With PBEsol, we obtain for MgAl$_2$ [P$\bar{3}$m1] a volume of 18.2 Å³ per atom. With PBE, we obtain for Ag a volume of 17.8 Å³ per atom. Experiment gives Ag (Fm-3m) a volume of 16.87 Å³/atom (diffraction). With PET-MAD-S 1.6+D3(BJ) (machine-learned potential), we obtain for tetragonal γ-LiAlO$_2$ a volume of 10.2 Å³ per atom. Experiment gives it a volume of 10.52 Å³/atom (diffraction). Calculations on W$_2$MoS$_6$ [Cm] with PBE+D3(BJ) yield a volume of 17.3 Å³ per atom. Calculations on Si with WC yield a volume of 20.4 Å³ per atom. Measurements on Si (Fd-3m) find a volume of 20.02 Å³/atom (diffraction). With r2SCAN, we obtain for AuMg3 [P63/mmc] a volume of 18.8 Å³ per atom. When it is measured, the volume is 19.72 Å³/atom (diffraction). With PBEsol, we obtain for In$_2$Sc$_5$N$_7$ [C2/m] a volume of 11.5 Å³ per atom. With PET-MAD-S 1.6 (machine-learned potential), we obtain for Ga$_4$Al$_3$Zn [Cm] a volume of 18.9 Å³ per atom. Calculations on CdAs [Pbca] with PET-OMAD-S (machine-learned potential) yield a volume of 23.3 Å³ per atom. With PBE+U, we obtain for Cu$_2$O [Pn$\bar{3}$m] a volume of 13.6 Å³ per atom. As measured, it has a volume of 12.97 Å³/atom (diffraction). With PBE+D3(BJ), we obtain for GeSSe [P3m1] a volume of 20.7 Å³ per atom. Calculations on Ga$_2$AlInO$_6$ [R3] with PBE yield a volume of 10.4 Å³ per atom. With LDA, we obtain for Al2PAs [R3m] a volume of 21.1 Å³ per atom. With MACE-MPA-0 (machine-learned potential), we obtain for NiAs-type CrTe a volume of 23.3 Å³ per atom. As measured, CrTe (P63/mmc) has a volume of 21.31 Å³/atom (diffraction). With PET-OMat-S (machine-learned potential), we obtain for KNi2S2 [I4/mmm] a volume of 18.1 Å³ per atom. As measured, it has a volume of 18.44 Å³/atom (diffraction). With PET-OMat-S+D3(BJ) (machine-learned potential), we obtain for Sn$_2$SSe$_3$ [Cm] a volume of 25.1 Å³ per atom. Calculations on Cd$_4$STe$_2$Se [Pmm2] with LDA yield a volume of 29.2 Å³ per atom. With PBE+D3(BJ), we obtain for MoReS$_4$ [Cm] a volume of 17.0 Å³ per atom. With PET-OMAD-S (machine-learned potential), we obtain for TiSi [Cmmm] a volume of 14.1 Å³ per atom. With LDA, we obtain for ScCu$_2$InO$_4$ [C2/m] a volume of 12.8 Å³ per atom. With PET-OMAD-S (machine-learned potential), we obtain for GaAlO$_3$ [R$\bar{3}$] a volume of 9.1 Å³ per atom. With PET-OMat-S (machine-learned potential), we obtain for Sc4InN5 [I4/m] a volume of 11.8 Å³ per atom. Calculations on ZrSn$_3$O$_8$ [Fmm2] with rigid-ion Morse (force field) yield a volume of 31.2 Å³ per atom. With r2SCAN, we obtain for Ni$_5$Pt$_3$GeSi$_7$ [Pm] a volume of 13.3 Å³ per atom.